First-principles data

1. GaAlAsSb [R3m], +2% biaxial strain in the (0001) plane: HSE06@PBE calculated direct gap E$_g$,dir 0.678 eV
2. YScBN$_3$ [Pm, No. 6]: MACE-MPA-0 (machine-learned potential) (remark: doubtful: it relaxed to a cell whose proportions differ from the given one's by over 8%; without LO-TO splitting) highest optical phonon frequency at Γ 1184 cm^-1
3. Ta$_2$Mo$_4$CN$_5$ [P3m1, No. 156]: PET-OMat-S (machine-learned potential) lowest zone-center optical phonon frequency (negative if imaginary) 76.86 cm^-1
4. K2NiF4-type Sr$_2$TiO$_4$, under 8 GPa pressure: PBEsol average volume per atom 13 Å^3/atom; vs experiment: Sr2TiO4 (I4/mmm) at ambient pressure: volume = 13.58 Å³/atom (diffraction)
5. alpha-MnTe [P63/mmc], +2.4% biaxial strain in the (0001) plane: WC (remark: doubtful: the gap is so narrow that the bands may be crossed or inverted) calculated band-gap energy 0.1 eV; vs experiment: unstrained MnTe (P63/mmc): band gap = 1.3 eV (approximate)
6. Au2Ga2SSe3 [P3m1]: rev-vdW-DF2 (remark: doubtful: it includes the strain energy of another functional's geometry) E$_f$ -0.1 eV/atom
7. In$_4$P$_3$As [Cm, No. 8], +1% (010) biaxial strain, out-of-plane dimension fixed: PBEsol E$_{strain}$ 2.368 meV/atom, average in-plane normal stress (+ tensile, − compressive) 1.451 GPa
8. pyrochlore Bi2Sn2O7 [Fd-3m], +1.5% biaxial strain in the (001) plane: PBEsol average volume per atom 14 Å^3/atom
9. YIn$_2$GaO$_6$ [R3, No. 146]: SevenNet-0 (machine-learned potential) Hill-averaged shear modulus G$_H$ 53.77 GPa, aggregate Young's modulus Y (VRH) 143.7 GPa, single-crystal elastic constant C11 249.7 GPa, single-crystal elastic constant C12 139.2 GPa, single-crystal elastic constant C13 94.61 GPa, single-crystal elastic constant C33 185.9 GPa
10. MnFe2Si [Fm-3m], -1% uniaxial strain along [111]: PBE net magnetization 0.7 μB/atom; vs experiment: unstrained MnFe2Si (L21, Fm-3m): saturation moment per atom = 0.44 μB (spontaneous magnetisation at 4.2 or 5 K)
11. Ti$_4$CdAlC$_2$ [P$\bar{6}$m2, No. 187], +1.6% equibiaxial strain in (10$\bar{1}$0): SCAN density of electronic states g(E) within roughly 0.2 eV on either side of the Fermi level 0.459 states/eV per atom
12. In$_3$AlO$_6$ [R3, No. 146]: optB86b-vdW conduction-band effective mass 0.20 m₀